GGA-PBE run on C54 TiSi2 (Fddd) finished: density of electronic states g(E) within roughly 0.2 eV on either side of the Fermi level = 0.373 states/eV per atom
SevenNet-0 (machine-learned potential) run on trigonal NiPtFe (P3m1) finished: compression modulus = 206 GPa
GGA-PBE run on hexagonal Nb3CN2(11-20) surface (P-6m2), thickness t = 6.0 Å finished: surface energy σ = 2.7 J/m²
GGA-PBEsol run on hexagonal PdTiGe(10-10) surface (P-62m), thickness t = 9.6 Å finished: calculated band gap = 0.0 eV
GGA-PBE run on rhombohedral NiPtMg4Li2 (R-3m), neutral lithium vacancy (V_Li), 32-site supercell finished: density of electronic states g(E) within roughly 0.4 eV on either side of the Fermi level = 0.417 states/eV per atom
LDA run on MnBi2Te4 (R-3m) finished: maximum atom-resolved spin moment = 4.410 μ_B [observed: ordered moment = 4.04 μB (for Mn, 10 K, neutron powder diffraction)]
MACE-MPA-0 (machine-learned potential) run on orthorhombic ZnMg4O5(0 0 1) surface (Immm), thickness t = 7.4 Å finished: surface energy σ = 2.1 J/m²
GGA-PBEsol run on rhombohedral Ti2CN (R-3m), phosphorus replacing carbon (P_C), 1 out of 7 finished: lattice constant a = 3.040 angstrom, c = 14.91 angstrom, mean dopant-site bond length (CN = 6) = 2.304 angstrom, relative change in volume per atom = 3.742 %
PBE+D3(BJ) run on monoclinic As2Te3 (C2/m), free-standing 2D crystal, 1 layer thick finished: formation enthalpy = 0.1 eV per atom
revPBE+D3(BJ) run on triclinic InAlPO5 (P1) finished: m_e* = 1.14 mₑ
GGA-PBEsol run on PbSb2O6-type SrSb2O6 finished: formation enthalpy = -2.0 eV per atom
LDA run on GaAl3O6 (Cm), F substituting for O (site 1 of 6), 1 in 18 (remark: doubtful: it includes the strain energy of another functional's geometry) finished: substitutional energy = 2.2 eV
GGA-PBEsol run on Cu3Au-type Pt3Ti(1 1 1) surface, thickness t = 4.5 Å finished: work function φ = 5.4 eV [observed: work function = 5.02 eV (single crystal, (111) face, ultraviolet photoelectron spectroscopy)]
LDA run on monoclinic HfNbSe2Te2 (P2/m), free-standing 2D crystal, 2L finished: work function φ = 5.0 eV
SevenNet-l3i5 (machine-learned potential) run on orthorhombic NbTiHf2N4 (Pmmm), neutral titanium-on-niobium antisite (Ti_Nb), 32 atoms per supercell, pure elements as reference finished: formation energy E_f = -1.4 eV
GGA-PBE run on alpha-cristobalite SiO2 (P41212), (001) surface, 8.6 Å film finished: electron affinity χ = 4.0 eV [observed: SiO2 (amorphous): electron affinity = 0.9 eV (300 K, approximate)]
GGA-PBEsol run on trigonal Al3NP2 (P3m1) finished: lattice constant a = 3.604 angstrom, c = 8.978 angstrom, density ρ = 2.579 g cm⁻³, average nearest-neighbor distance ⟨d_NN⟩ = 2.131 angstrom, smallest interatomic separation = 1.895 angstrom
GGA-PBEsol run on monoclinic NbTiGe2Si2(1 0 0) surface (C2), thickness t = 4.3 Å finished: density of electronic states g(E) within roughly 0.2 eV on either side of the Fermi level = 0.498 states/eV per atom
r²SCAN run on Mg3Zn5S8 (Pm) finished: lattice constant a = 6.718 angstrom, unit-cell parameter b = 3.875 angstrom, c = 12.70 angstrom
SevenNet-l3i5+D3(BJ) (machine-learned potential) run on tetragonal MnTiCa2O6 (P4/mmm) finished: compression modulus = 168 GPa
r2SCAN+rVV10 run on Zn2SiO4 (I-42d), neutral Si vacancy, 28-atom cell finished: net μ_spin per cell = 4 μ_B, maximum atom-resolved spin moment = 0.755 μ_B
GGA-PBEsol run on hexagonal HfN (P6_3/mmc) finished: atomic volume = 11 Å3/atom [observed: HfN (Fm-3m): volume = 11.53 Å³/atom (diffraction)]
LDA run on HfZrO4 (I41/a), (110) surface, 3.6 Å film (remark: doubtful: it includes the strain energy of another functional's geometry) finished: surface energy σ = 1.3 J/m²
PW91 run on cubic SnGe (F-43m) finished: density of electronic states g(E) within roughly 0.4 eV on either side of the Fermi level = 0.081 states/eV per atom